Computed values

- monoclinic Ge₃Si(100) (P2₁/m, No. 11), 13.7 Å layer with hydrogen surface passivation: r2SCAN+rVV10 electron affinity χ 3.60 eV
- tetragonal Ti₂VSi₂ (P4/mbm, No. 127): PBEsol formation energy from the elements -0.77 eV/atom
- rhombohedral Ti₂CGe (R-3m, No. 166), neutral germanium antisite on the titanium site, supercell of 28 atoms: r²SCAN average outward relaxation of the first-neighbor shell around the defect 0.012 angstrom, maximum displacement of a host atom from its unrelaxed position 0.175 angstrom
- tetragonal Ru₃PtGeSi₃(110) (P4mm, No. 99), 4.2 Å slab: HSE06 calculated E_gap 0.00 eV
- tetragonal RhCo₆Pt (P4/mmm, No. 123), neutral platinum vacancy defect, supercell of 32 atoms: r²SCAN near-Fermi-level density of states (DOS, window half-width ≈ 0.4 eV) 0.799 states/eV per atom, degree of spin polarisation around E_F -64.85 %, total spin moment per cell 52.21 μB, maximum local spin moment 2.094 μB
- InSbSe, Pb substituting for Sb (site 2 of 2) in a sheet, 1 in 12: HSE06 (remark: doubtful) ionisation energy 5.32 eV
- tetragonal Ti₃WNi₂(110) (P4/mmm, No. 123), 8.7 Å slab: r²SCAN workfunction 4.38 eV
- orthorhombic PbSn₂Te₃(100) (Immm, No. 71), 4.5 Å slab: HSEsol+SOC calculated lowest direct bandgap 1.139 eV
- orthorhombic MgTe (Cmc2₁, No. 36): DD-RSH-CAM calculated E_gap 3.67 eV; vs observed: MgTe (F-43m): band gap 3.67 eV (2 K)
- Sr2Au2Sb (P4/mbm): PBEsol volume 26.6 Å3/atom
- zircon-type CeSiO₄(110), 9.9 Å slab: r²SCAN avg. NN distance r_NN 1.741 angstrom, film thickness measured between the outermost atomic centers 9.241 angstrom, minimum distance between any two atoms 1.631 angstrom
- monoclinic Na₂HOBr(010) (P2₁/m, No. 11), 7.4 Å slab: r2SCAN+D4 electron affinity χ 1.63 eV
- tetragonal HfTi₃Pd₂ (P4mm, No. 99), neutral hafnium antisite on the titanium site (site 1 of 3), supercell of 24 atoms: PBEsol near-Fermi-level density of states (DOS, window half-width ≈ 0.4 eV) 0.734 states/eV per atom
- Sr2Pt3AuSi4 (P-4m2), neutral Si vacancy (site 2 of 3), 40-atom cell: OFR2 near-Fermi-level density of states (DOS, window half-width ≈ 0.4 eV) 0.463 states/eV per atom
- monoclinic HfNbTi₂C₄(010) (Cm, No. 8), 6.3 Å slab: r2SCAN+D3(BJ)-ATM near-Fermi-level density of states (DOS, window half-width ≈ 0.2 eV) 0.445 states/eV per atom
- orthorhombic TaW₂B₄(100) (Immm, No. 71), 7.7 Å slab: PBEsol workfunction 4.62 eV